Computed values

Zn2TiPbO6 (R3) was studied in HSE, where its heat of formation equals -1.75 eV/atom.
Within PBEsol+SOC, TaW2VP4 (P-6m2) is found to have a mean density of states in a window of roughly ±0.2 eV centred on EF of 0.471 states/eV per atom.
Within r²SCAN, D019 WCo3 (P63/mmc) (-1% biaxial strain parallel to (0001)) is found to have a mean atomic volume of 11.2 Å3/atom. In experiments on unstrained WCo3 (P63/mmc), the volume is 11.69 Å³/atom (diffraction).
Within GGA-PBEsol, BaMgS2O8 (R-3) is found to have an elastic stiffness c33 of 66.09 GPa, an elastic stiffness c44 of 39.51 GPa, a Poisson's ratio from the Hill-averaged bulk and shear moduli of 0.239, an isotropic aggregate VP of 5.117 km s⁻¹, a S-wave velocity of the polycrystalline material of 2.997 km s⁻¹ and a θD^el of 425.3 K.
Within r²SCAN, InAl4As3Sb2 (Imm2) is found to have an isotropic aggregate VP of 5.064 km s⁻¹, a S-wave velocity of the polycrystalline material of 2.872 km s⁻¹ and a θD^el of 318.9 K.
SiC (Imm2) (under 2 GPa) was studied in GGA-PBEsol, where its mean atomic volume equals 11.1 Å3/atom. Measurements on SiC (24-layer polytype, R3m) at ambient pressure find a volume of 10.37 Å³/atom (diffraction).
Within B1WC, FrRb2Ag3As2 (R-3m) (constrained to the FrRb2Ag3Sb2 lattice) is found to have a calculated electronic band gap of 1.89 eV.
Within GGA-PBEsol, BaAuO2 (P63/mmc) is found to have a mean density of states in a window of roughly ±0.2 eV centred on EF of 1.450 states/eV per atom, a Hill-averaged shear modulus GH of 10.89 GPa, a Hill Young's modulus EH of 30.55 GPa, an elastic stiffness c11 of 64.63 GPa, an elastic stiffness c12 of 36.74 GPa and an elastic stiffness c13 of 45.63 GPa.
Within r²SCAN, GeSi3 (Pmma) is found to have a calculated electronic band gap of 0.66 eV.
VIr2Zn (P4/mmm) (-1% biaxial strain parallel to (001)) was studied in HSE, where its calculated electronic band gap equals 0.00 eV.
Within r²SCAN+rVV10, Ti3Ir2CoAl3 (P-62m) is found to have a heat of formation of -0.80 eV/atom.
K2Li4LaAcAs4 (C2/m) (-0.5% biaxial strain parallel to (001)) was studied in r²SCAN (remark: doubtful), where its one-third of the trace of the high-frequency dielectric tensor equals 7.736 and its zero-frequency electronic refractive index (directional average) equals 2.781.
Within PET-OMAD-S (machine-learned potential), Ga3InAs2Sb2 (Pmm2) is found to have a mean atomic volume of 26.9 Å3/atom.
Sc2InYN4 (P2/m) was studied in r²SCAN, where its mean atomic volume equals 12.6 Å3/atom.
Within MS1, SrPbBr4 (P4/mmm) is found to have an electron band mass of 0.40 m0.
Rb4H4TeS3 (Cm) was studied in r²SCAN, where its calculated electronic band gap equals 1.48 eV.
Within GGA-PBEsol, VRu2 (Immm) is found to have a mean density of states in a window of roughly ±0.2 eV centred on EF of 1.378 states/eV per atom, a mean Fermi velocity ⟨vF⟩ of 3.404 10⁵ m/s, a Hill-averaged shear modulus GH of 103.4 GPa, a Hill Young's modulus EH of 277.3 GPa, a Poisson's ratio from the Hill-averaged bulk and shear moduli of 0.341 and an isotropic aggregate VP of 6.379 km s⁻¹.
Within r²SCAN+D3(BJ), Ra2MgCaSe4 (P2/m) is found to have a lowest zone-center optical phonon frequency (negative if imaginary) of 44.18 1/cm, a one-third of the trace of the high-frequency dielectric tensor of 5.347 and a zero-frequency electronic refractive index (directional average) of 2.312.
Sr2CdSb2 (Cmc21) (+0.5% uniaxial strain along [001]) was studied in PET-MAD-S 1.6 (machine-learned potential), where its lowest zone-center optical phonon frequency (negative if imaginary) equals 50.25 1/cm.
SrZn2AlSi (Imm2) was studied in PET-OMat-S (machine-learned potential), where its heat of formation equals -0.32 eV/atom.
YTiO (P4/nmm) was studied in GGA-PBEsol, where its heat of formation equals -1.97 eV/atom.
Within r²SCAN, Ca2GeAl (Cmcm) is found to have an intrinsic resistivity at 300 K of 37.9 μΩ·cm.
AgAu2Al (Cm) was studied in GGA-PBEsol (remark: doubtful: it relaxed to a cell whose proportions differ from the given one's by over 8%), where its bulk modulus B0 equals 143 GPa.
Within r²SCAN+D3(BJ)-ATM, CaC2-III (C2/m) is found to have a static k value of 8.6.